Within HISS, orthorhombic As1 Sb2 Sc4 Te1 (space group Cmmm) is found to have a volume of 24 Å^3/atom.

Within r2SCAN meta-GGA, orthorhombic As1 Ca2 Mg1 P1 (space group Cmc21) is found to have a volume of 25 Å^3/atom.

LuSc5N6 (space group P-3m1) was studied in HSE06 hybrid DFT, where its volume equals 12 Å^3/atom.

hexagonal Pd1 Sc1 Si1 (space group P-6m2) was studied in r²SCAN+rVV10, where its volume equals 16 Å^3/atom.

Within SOGGA11, Ga3AlN3As (space group Pm) is found to have a volume of 14 Å^3/atom.

TiO2-II (space group Pbcn) (biaxially strained by -1% in the (001) plane) was studied in Buckingham (force field), where its volume equals 10 Å^3/atom. When unstrained TiO2 (P42/mnm) is measured, the volume is 10.41 Å³/atom (diffraction).

γ-InSe (space group R3m) (biaxially strained by +1.2% in the (0001) plane) was studied in rev-vdW-DF2, where its volume equals 30 Å^3/atom.

tetragonal Al1 Ga1 Pd2 (space group P4/mmm) was studied in r²SCAN+rVV10, where its volume equals 14 Å^3/atom.

Within DFT (PBEsol), orthorhombic As1 Sc4 Se3 (space group Cmmm) (biaxially strained by +1% in the (001) plane) is found to have a volume of 20 Å^3/atom.

Within DFT-LDA, wulfenite (PbMoO4) (space group I41/a) is found to have a volume of 14 Å^3/atom. As measured, PbMoO4 (I41/a) has a volume of 14.88 Å³/atom (diffraction).

D019 WCo3 (space group P63/mmc) (biaxially strained by -1% in the (0001) plane) was studied in HSE06 hybrid DFT (remark: doubtful), where its volume equals 11 Å^3/atom. Experimentally, unstrained WCo3 (P63/mmc) has a volume of 11.69 Å³/atom (diffraction).

Within SevenNet-l3i5+D3(BJ) (machine-learned potential), trigonal Hg2 Mg2 Se3 Te1 (space group P3m1) (biaxially strained by -1% in the (0001) plane) is found to have a volume of 29 Å^3/atom.

Within r²SCAN+SOC, TiTaAl4 (space group Amm2) is found to have a volume of 16 Å^3/atom.

BeSe (space group P42/mnm) was studied in PET-OMat-S (machine-learned potential), where its volume equals 18 Å^3/atom.

Within MS-PBEl, TiNiAs (space group P63/mmc) (remark: doubtful: it relaxed to a cell whose proportions differ from the given one's by over 8%) is found to have a volume of 14 Å^3/atom.

trigonal Cd4 Mg2 S1 Te5 (space group P3m1) was studied in DFT (PBEsol), where its volume equals 32 Å^3/atom.